Calculated properties

Calculations on a sheet of InSbS3 with HSE06 yield a calculated E_g of 1.57 eV. Calculations on stishovite (SiO2) (#136) with PBE yield a calculated E_g of 5.07 eV. Experimentally, SiO2 (P42/mnm) has an optical gap of 8.75 eV (single crystal, 290 K, optical absorption threshold).